Calculated properties

With DFT-HSE06, we obtain for RbAlF4 (P4/mbm, tetragonal) a calculated band gap of 9.65 eV. Calculations on NiFe2Cl8 (C2/m, monoclinic) with r2SCAN+U yield a volume of 23.3 Å³/atom. With DFT-PBE, we obtain for Eu2Zn2P3 (C2/m, monoclinic) a formation energy of -0.89 eV/atom. Calculations on Ti2Nb3 (I4/mmm) with DFT-PBE yield a formation energy of 0.04 eV/atom. Calculations on Cs2TlInTe4 (I-42m, tetragonal) with r2SCAN+rVV10 yield a density of 5.81 g/cm³, an energy above competing phases of 6 meV/atom and a cohesive energy of 2.88 eV/atom. With DFT-r2SCAN, we obtain for Tl6Cr2O7 (P-6, hexagonal) a net magnetic moment of 0.27 μB/atom. With DFT-PBE, we obtain for GaAlO3 (R3c) a formation energy of -2.38 eV/atom. Calculations on LiCrTaO4 (Imma, orthorhombic) with DFT-r2SCAN yield a calculated band gap of 0.40 eV. With DFT-r2SCAN, we obtain for NaMn3N4 (Pm-3m, cubic) a volume of 9.3 Å³/atom. With DFT-r2SCAN, we obtain for Mg3Pd4Pt2Cu3 (P-4m2, tetragonal) (spin-unpolarized) a density of 10.50 g/cm³, a cohesive energy of 4.22 eV/atom and a states at Fermi level of 0.21 per eV per atom. Calculations on rutile TiO2 (P42/mnm) with DFT-r2SCAN yield a formation energy of -3.31 eV/atom. When it is measured, the formation enthalpy is -945 kJ/mol, or -3.26 eV/atom (rutile, 298.15 K). Calculations on BaMgI4 (I-4, tetragonal) with r2SCAN+rVV10 yield a volume of 42.2 Å³/atom. With r2SCAN+rVV10, we obtain for CdTe (P63/mmc, hexagonal) a volume of 27.9 Å³/atom. In experiments on CdTe (F-43m), the volume is 34.01 Å³/atom (diffraction). Calculations on La3ThPSe5 (Pmn21, orthorhombic) with r2SCAN+rVV10 yield a density of 6.55 g/cm³ and a cohesive energy of 5.79 eV/atom. Calculations on K2MnBr6 (Fm-3m) with DFT-PBE yield a density of 3.54 g/cm³, an energy above competing phases of -47 meV/atom and a cohesive energy of 2.69 eV/atom. Calculations on Cs2FeBO4 (F-43m) with r2SCAN+U yield a net magnetic moment of 0.00 μB/atom.